{"compound": "Pt3NiHf4", "space_group": "Pm", "method": "DFT-r2SCAN", "volume [Å³/atom]": 18.1}
{"compound": "ThY2Ce3S6", "space_group": "C2/m", "method": "DFT-r2SCAN", "volume [Å³/atom]": 23.1}
{"compound": "Mn3Ni3Sn2", "space_group": "R3m", "method": "DFT-r2SCAN", "volume [Å³/atom]": 14.2}
{"compound": "Cu3NiLa2Ge4", "space_group": "P-4m2", "method": "DFT-r2SCAN", "volume [Å³/atom]": 17.9}
{"compound": "IrRuMnSi", "space_group": "F-43m", "method": "DFT-r2SCAN", "volume [Å³/atom]": 13.1}
{"compound": "Np3Tl2KO12", "space_group": "R-3m", "method": "DFT-r2SCAN", "volume [Å³/atom]": 17.4}
{"compound": "Mo6Nb5Hf", "space_group": "Immm", "method": "DFT-r2SCAN", "volume [Å³/atom]": 16.9}
{"compound": "CoNi2", "space_group": "P21/m", "method": "DFT-r2SCAN", "volume [Å³/atom]": 10.6}
{"compound": "K2CuC2O6", "space_group": "Fdd2", "experimental value": "volume = 14.11 Å³/atom (diffraction)", "method": "r²SCAN+U", "volume [Å³/atom]": 14.0}
{"compound": "Sc2AgGa3", "space_group": "Fmmm", "method": "DFT-r2SCAN", "volume [Å³/atom]": 18.1}
{"compound": "Ir6Ni5Co", "space_group": "Immm", "method": "DFT-r2SCAN", "volume [Å³/atom]": 12.5}
{"compound": "D022 TlPd3", "experimental value": "volume = 16.11 Å³/atom (diffraction)", "method": "DFT-r2SCAN", "volume [Å³/atom]": 16.5}
{"compound": "PtRh6W5", "space_group": "Immm", "method": "DFT-r2SCAN", "volume [Å³/atom]": 14.6}
{"compound": "Pd2YLiP2", "space_group": "P-3m1", "method": "DFT-r2SCAN", "volume [Å³/atom]": 15.9}
{"compound": "Al3CuTi2", "space_group": "R-3m", "method": "DFT-r2SCAN", "volume [Å³/atom]": 15.1}
{"compound": "BaIn2Te4", "space_group": "I422", "method": "r²SCAN+rVV10", "volume [Å³/atom]": 37.4}
{"compound": "PaScLi2Te4", "space_group": "P2/m", "method": "r²SCAN+rVV10", "volume [Å³/atom]": 27.2}
{"compound": "RhLa5Te4", "space_group": "I4/mmm", "method": "r²SCAN+rVV10", "volume [Å³/atom]": 32.5}
{"compound": "VCuNa2F7", "space_group": "Pnma", "method": "r²SCAN+U", "volume [Å³/atom]": 12.5}
{"compound": "Ag3PbCl2F6", "space_group": "C2/m", "method": "DFT-r2SCAN", "volume [Å³/atom]": 17.5}
{"compound": "AcMo3B4O12", "space_group": "R32", "method": "r²SCAN+U", "volume [Å³/atom]": 11.5}
{"compound": "La11Mg9Co4", "space_group": "Cmmm", "method": "DFT-r2SCAN", "volume [Å³/atom]": 28.4}
{"compound": "TiNiAs", "space_group": "P-62m", "method": "DFT-r2SCAN", "volume [Å³/atom]": 13.7}
{"compound": "HfGaS", "space_group": "P4/nmm", "method": "DFT-r2SCAN", "volume [Å³/atom]": 17.4}
{"compound": "PtTi3N", "space_group": "Pm-3m", "method": "DFT-r2SCAN", "volume [Å³/atom]": 13.6}
{"compound": "SrCaVF6", "space_group": "P-31c", "method": "r²SCAN+U", "volume [Å³/atom]": 15.8}
{"compound": "Pt3Ti2Mg", "space_group": "P4/mmm", "method": "DFT-r2SCAN", "volume [Å³/atom]": 15.4}
{"compound": "RuLi6N4", "space_group": "P42/nmc", "method": "DFT-r2SCAN", "volume [Å³/atom]": 9.7}
{"compound": "V5PdPt4", "space_group": "P4/mmm", "method": "DFT-r2SCAN", "volume [Å³/atom]": 14.2}
{"compound": "Sn2AlMgSr", "space_group": "I-4m2", "method": "DFT-r2SCAN", "volume [Å³/atom]": 27.1}
{"compound": "BiPd6Ca", "space_group": "P4/mmm", "method": "DFT-r2SCAN", "volume [Å³/atom]": 17.1}
{"compound": "Mn5KSe8", "space_group": "C2/m", "method": "DFT-r2SCAN", "volume [Å³/atom]": 22.4}